DFT results

the yttrium aluminum gallium nitride YAl3Ga2N6 [P3m1, No. 156] was studied in r²SCAN, where its volume per atom equals 10 Å^3/atom.

When MoS2 (R3m) is measured, the volume is 17.73 Å³/atom (diffraction). Within rev-vdW-DF2, rhombohedral molybdenum disulphide is found to have a volume per atom of 18 Å^3/atom.

Experiment gives NiMnSb (F-43m) a volume of 17.29 Å³/atom (diffraction). Within PBEsol, half-Heusler NiMnSb [F-43m] is found to have a volume per atom of 16 Å^3/atom.

SrCaTi2O6 [I-42m] (-1% uniaxial strain along [110]) was studied in r²SCAN, where its volume per atom equals 12 Å^3/atom.

cubic perovskite cesium strontium fluoride was studied in PBE, where its volume per atom equals 23 Å^3/atom.

Na2La2Si3O10 [I4/mmm, No. 139] (-1.6% (001) biaxial strain) was studied in PET-OMAD-S (machine-learned potential), where its volume per atom equals 11 Å^3/atom.

ordered Ge0.25Si0.75 [R3m, No. 160] (-2% (0001) biaxial strain) was studied in r²SCAN, where its volume per atom equals 20 Å^3/atom.

Within optB88-vdW, KLaTi2O6 [P4/mmm] is found to have a volume per atom of 12 Å^3/atom.

Measurements on SrTiO3 (Pm-3m) find a volume of 11.85 Å³/atom (diffraction). SrTiO3 [P4mm] was studied in PBE, where its volume per atom equals 12 Å^3/atom.

Within CHGNet 0.3.0 (machine-learned potential), ordered Mg0.25Zn0.25Cd0.5O [Cmc2_1, No. 36] (-1.2% (010) biaxial strain) is found to have a volume per atom of 14 Å^3/atom.

BAlPSb [P3m1] was studied in PBEsol, where its volume per atom equals 18 Å^3/atom.

the indium gallium aluminum nitride InGa2Al3N6 [P31m, No. 157] was studied in PBE, where its volume per atom equals 12 Å^3/atom.

intermetallic La2AgGa [P4/mmm, No. 123] (under an applied pressure of 6 GPa) was studied in PBEsol, where its volume per atom equals 24 Å^3/atom.

Within SevenNet-0 (machine-learned potential), In3Ga2Al3N8 [P3m1] (-1.2% uniaxial strain along [11-20]) is found to have a volume per atom of 13 Å^3/atom.

Experimentally, unstrained WO3 (P4/nmm) has a volume of 13.83 Å³/atom (diffraction). tetragonal tungsten(VI) oxide [P4/nmm, No. 129] (-1.6% (001) biaxial strain) was studied in PET-MAD-S 1.6 (machine-learned potential), where its volume per atom equals 14 Å^3/atom.

the magnesium cadmium tin oxide Mg2CdSnO4 [Pmm2, No. 25] was studied in vdW-DF, where its volume per atom equals 19 Å^3/atom.

In experiments on Mn (I-43m), the volume is 12.21 Å³/atom (298 K, diffraction). manganese [Im-3m, No. 229] was studied in PET-OMat-S (machine-learned potential) (remark: not the ground state), where its volume per atom equals 11 Å^3/atom.

intermetallic PdAuSn2 [P-3m1, No. 164] (ε_[0001] = +1%, uniaxial) was studied in PBEsol, where its volume per atom equals 21 Å^3/atom.

Within MACE-MPA-0 (machine-learned potential), Hf3GeO8 [P2/m] is found to have a volume per atom of 12 Å^3/atom.

Ni4SiGe [P-6m2] was studied in RPBE, where its volume per atom equals 12 Å^3/atom.

Within PBE, ordered Cd0.5Zn0.5S [P-4m2, No. 115] (-3% (001) biaxial strain) is found to have a volume per atom of 22 Å^3/atom.

the lithium tin oxide Li2Sn2O5 [Ccc2, No. 37] was studied in PBE, where its volume per atom equals 16 Å^3/atom.

Within PBE, zinc-blende Si0.5Ge0.5 (+2.4% (110) biaxial strain) is found to have a volume per atom of 23 Å^3/atom.

ordered Sn0.375Ge0.625 [Cm, No. 8] was studied in r²SCAN, where its volume per atom equals 27 Å^3/atom.

As measured, InSb (F-43m) has a volume of 33.85 Å³/atom (diffraction). Within PBEsol, wurtzite InSb [P63mc] is found to have a volume per atom of 35 Å^3/atom.

Within PBEsol, intermetallic Ag3Cu4Al3 [P3m1, No. 156] (+4.5% (0001) biaxial strain) is found to have a volume per atom of 15 Å^3/atom.

Experimentally, unstrained ZrFe2 (Fd-3m) has a volume of 14.83 Å³/atom (diffraction). cubic Laves phase ZrFe2 (ε_[110] = -1.5%, uniaxial) was studied in PBEsol, where its volume per atom equals 14 Å^3/atom.

Within PBEsol, the barium hafnium lead oxide Ba2HfPbO6 [P4/mmm, No. 123] is found to have a volume per atom of 15 Å^3/atom.

the yttrium scandium aluminum nitride YSc3AlN5 [Imm2, No. 44] (-1.2% (010) biaxial strain) was studied in PBEsol, where its volume per atom equals 11 Å^3/atom.

Sn3SO6 [Cmcm, No. 63] was studied in rev-vdW-DF2, where its volume per atom equals 17 Å^3/atom.

In the lab, unstrained HfSiO4 (I41/amd) shows a volume of 10.73 Å³/atom (diffraction). hafnium silicate [P-6m2, No. 187] (-4.5% (0001) biaxial strain) was studied in r2SCAN+rVV10, where its volume per atom equals 22 Å^3/atom.

Within PBEsol, the rhenium molybdenum oxide Re3MoO12 [P4/mmm, No. 123] is found to have a volume per atom of 13 Å^3/atom.